First-principles data

We ran AM05 on the (110) surface plane of TiGeSi (F222, #22) (6.4 Å film) and found that its work function φ is 4.5 eV.

We ran PBEsol on the (112̄0) surface plane of TiCrC₂ (R3̄m, #166) (7.3 Å film) (remark: doubtful) and found that its work function φ is 4.4 eV.

When the (100) surface plane of Ta₂TiC₃ (C2/m, #12) (6.6 Å film) is calculated with PBEsol, the work function φ is 3.6 eV.

When the (11-20) surface of Y2C electride (R-3m) (3.6 Å film) is calculated with PBE, the work function φ is 2.7 eV. As measured, Y2C (R-3m) has a work function of 2.9 eV (polycrystal, photoelectron spectroscopy).